Simulation summary

## Na$_2$MgH$_4$ (I4/mmm)
DFT-r2SCAN results
modulus of rigidity (Hill average): 25.39 GPa
Young's modulus (Voigt–Reuss–Hill average): 60.52 GPa
stiffness matrix element C11: 65.66 GPa
stiffness matrix element C12: 13.06 GPa
stiffness matrix element C13: 18.73 GPa

## ReTe$_2$ (P$\bar{6}$m2), cell parameters taken from WTe$_2$
r2SCAN+rVV10 results
DOS within ~0.4 eV of E$_F$: 0.486 states/eV per atom
spin polarization near the Fermi level: 70.65 %

## KTaO3 (Fd-3m)
DFT-r2SCAN results
reciprocal of the direction-averaged inverse hole effective mass: 1.363 m_0

## ScB$_2$N$_3$ (P6$_3$/m)
GW (G0W0@r2SCAN) results
calculated bandgap: 2.45 eV

## Ca$_2$NiGe$_2$ (C2/m)
DFT-r2SCAN results
DOS within ~0.2 eV of E$_F$: 0.467 states/eV per atom

## Cu$_2$MoSe$_4$ (Fmm2)
rev-vdW-DF2 results
remark: doubtful: it relaxed to a cell whose proportions differ from the given one's by over 8%
calculated bandgap: 0.83 eV

## WSn$_2$S$_4$Se$_2$ (C2/m)
r2SCAN+rVV10 results
remark: doubtful: it includes the strain energy of another functional's geometry
heat of formation: -0.43 eV/atom

## sphalerite (ZnS)
Stillinger-Weber (force field) results
ΔE (vs. P63mc phase): -0.01 meV per atom

## LaPdZn (Pnma), +1% uniaxial strain along [001]
DFT-r2SCAN results
volume: 21.6 Å^3/atom

## Li$_2$MgSn (F$\bar{4}$3m)
SevenNet-0 (machine-learned potential) results
longitudinal sound speed in the polycrystalline material: 3.484 km/s
aggregate shear-wave velocity V$_S$: 1.362 km/s
θ$_D$ from the mean sound velocity: 169.9 K

## YSc2Pd3 (P4/mmm), at 10 GPa
DFT-r2SCAN results
calculated bandgap: 0.00 eV

## C$_2$H$_6$S$_2$ (P2$_1$2$_1$2$_1$), [100]–[010] shear strain: +1.5%
PBEsol+D3 results
reciprocal of the direction-averaged inverse hole effective mass: 3.772 m_0

## ordered LaIn$_{0.5}$Ga$_{0.5}$CO (P3m1)
DFT-r2SCAN results
heat of formation: -1.32 eV/atom

## ZnSnN$_2$ (P2$_1$/c)
HSEsol results
calculated bandgap: 1.30 eV

## BiTaO$_4$ (I4$_1$/amd)
HSE06+BSE results
refractive index n at 589 nm with electron-hole interaction: 2.313

## RbFeO$_6$I (P312), under 20 GPa
PBEsol+U+SOC results
maximum site-projected spin moment: 1.982 μ_B
maximum on-site orbital magnetic moment (absolute value): 0.006 μ_B

## ZnN$_6$ (C2), +1.6% (010) biaxial strain
DFT-HSE06 results
longest N bond length in the first coordination shell: 1.222 Å
strain component in the direction normal to (010): -1.273 %

## AgNi$_2$IO$_6$ (R3), -2% (0001) biaxial strain
DFT-r2SCAN results
remark: not the ground state
maximum site-projected spin moment: 1.694 μ_B
strain energy per atom: 7.961 meV per atom
average in-plane stress (tensile positive): -5.606 GPa

## GdCuO$_3$ (R$\bar{3}$c)
PBEsol+U results
net magnetization: 1.40 μB/atom

## Ta6Al7 (R-3m), -2% uniaxial strain along [11-20]
DFT-PBEsol results
DOS within ~0.4 eV of E$_F$: 0.581 states/eV per atom
strain energy per atom: 5.519 meV per atom
uniaxial stress σ (positive in tension): -5.674 GPa

## HfZr2Pt4Sb4 (I-42m)
HSEsol results
calculated bandgap: 1.30 eV

## cubic perovskite BaRuO$_3$
LAK results
net magnetization: 0.52 μB/atom
experiment: saturation moment per atom 0.16 μB (3C cubic perovskite)

## Li6AsP (P-6m2)
WC results
B$_0$: 36 GPa

## Na2AuCoO4 (Pm), at 4 GPa
vdW-DF-C09 results
maximum site-projected spin moment: 1.487 μ_B

## BaOsSbO$_6$ (P312)
MS-B86bl results
remark: doubtful: it includes the strain energy of another functional's geometry
heat of formation: -1.52 eV/atom

## Li$_3$GaN$_2$ (Ia$\bar{3}$), (110) plane strained biaxially by -3%, remaining dimensions unchanged
PET-OMat-S (machine-learned potential) results
strain energy per atom: 14.52 meV per atom
average in-plane stress (tensile positive): -8.822 GPa

## Sr$_2$MgNbO$_6$ (C2/m)
DFT-r2SCAN results
D$_{calc}$: 5.043 g/cm3
mean NN distance: 2.115 Å
lattice parameter a: 9.794 Å
cell length b: 5.650 Å
length of lattice vector c: 5.666 Å
angle β between the conventional lattice vectors a and c: 125.3 degrees

## Al$_7$P$_4$Sb$_3$ (R3m), cell parameters taken from Ga$_7$P$_4$Sb$_3$
DFT-PBEsol results
remark: doubtful: the gap is so narrow that the bands may be crossed or inverted
calculated minimum vertical band gap: 0.384 eV

## In$_4$Al$_3$P$_5$As$_2$ (R3m), under 2 GPa
DFT-r2SCAN results
volume: 23.5 Å^3/atom

## Pt5SSe8Te (P3m1), +2% biaxial strain in the (0001) plane
r2SCAN+D3(BJ) results
strain component in the direction normal to (0001): -4.457 %

## Hf$_4$MoGa (P4/mcc), cell parameters taken from Hf$_4$FeGa
DFT-HSE06 results
DOS within ~0.4 eV of E$_F$: 0.775 states/eV per atom

## ordered Mg$_{0.5}$Zn$_{0.5}$Rh$_2$Ga (I$\bar{4}$m2)
PET-OMat-S (machine-learned potential) results
B$_0$: 161 GPa